According to DFT (PBEsol), intermetallic ZrPtPdZn in No. 119 has a volume per atom of 15.8 Å³/atom.
According to DFT (r2SCAN), intermetallic Ta2WCu in No. 225 (remark: without LO-TO splitting) has a highest phonon wavenumber at q = 0 (without LO–TO splitting) of 187 cm⁻¹.
According to PET-OMat-S (machine-learned potential), Sn4AsI2Br3 in No. 12 has a bulk modulus of 15 GPa.
According to r2SCAN+rVV10, Hf2TiSe6 (hafnium titanium selenide) in No. 148 (+3% biaxial strain in the (0001) plane, other dimensions held) has a calculated band gap of 0.44 eV.
At the DFT (PBEsol) level, ScAlO3 (scandium aluminum oxide) in No. 148 shows a volume per atom of 10.0 Å³/atom. In the lab, ScAlO3 (Pnma) shows a volume of 9.30 Å³/atom (293 K, diffraction).
At the DFT (r2SCAN) level, fcc Au (-1.5% biaxial strain in the (111) plane) (remark: doubtful: the k-mesh, or the interpolation on it, may be too coarse) shows a total energy per atom referenced to zero strain of 1.943 meV per atom and an average of the two in-plane principal stresses (tension taken as positive) of -2.077 GPa.
According to HSE12s, ZnIn2SnP4 in I-42m has an effective mass of electrons of 0.10 m_0.
According to DFT (r2SCAN), intermetallic Ta7Ir in No. 139 has a mean density of states in a window of roughly ±0.2 eV centred on EF of 0.677 states/eV per atom.
According to HSEsol+SOC, Sr3GeO in No. 74 has a calculated minimum direct band gap of 0.451 eV.
According to hybrid DFT (HSE06), intermetallic Mo8CuAg in No. 2 has a mean density of states in a window of roughly ±0.4 eV centred on EF of 0.678 states/eV per atom.
At the PET-OMat-S (machine-learned potential) level, CGe2Si5 in P3m1 (remark: without LO-TO splitting) shows a highest phonon wavenumber at q = 0 (without LO–TO splitting) of 606 cm⁻¹.
According to hybrid DFT (HSE06), BaAg2Si2 in I4/mmm (+1% biaxial strain in the (110) plane) has a calculated band gap of 0.00 eV.
At the rigid-ion Morse (force field) level, Mg4SiGeO8 in No. 82 shows a VRH shear modulus G of 33.19 GPa, an E_VRH of 90.68 GPa, a maximum phonon frequency at Γ (simulation cell) of 888.0 cm⁻¹, an energy of mixing ΔE_mix (reference states: Mg2SiO4 and Mg2GeO4, both in space group I-42d) of 4.611 meV per atom and a Poisson's ratio (Hill) of 0.366.
According to HISS+SOC, Ga5PAs3Sb in No. 160 has a calculated minimum direct band gap of 0.565 eV.
According to SevenNet-l3i5 (machine-learned potential), Al2BiSbO8 in No. 71 has a transverse sound velocity vt of the polycrystalline aggregate of 3.836 km s⁻¹ and a θD from elastic constants of 570.5 K.
At the AM05 level, Ba2ScSbO6 in No. 225 shows a calculated band gap of 3.50 eV. Experimentally, it has a band gap of 4.2 eV (powder, diffuse reflectance).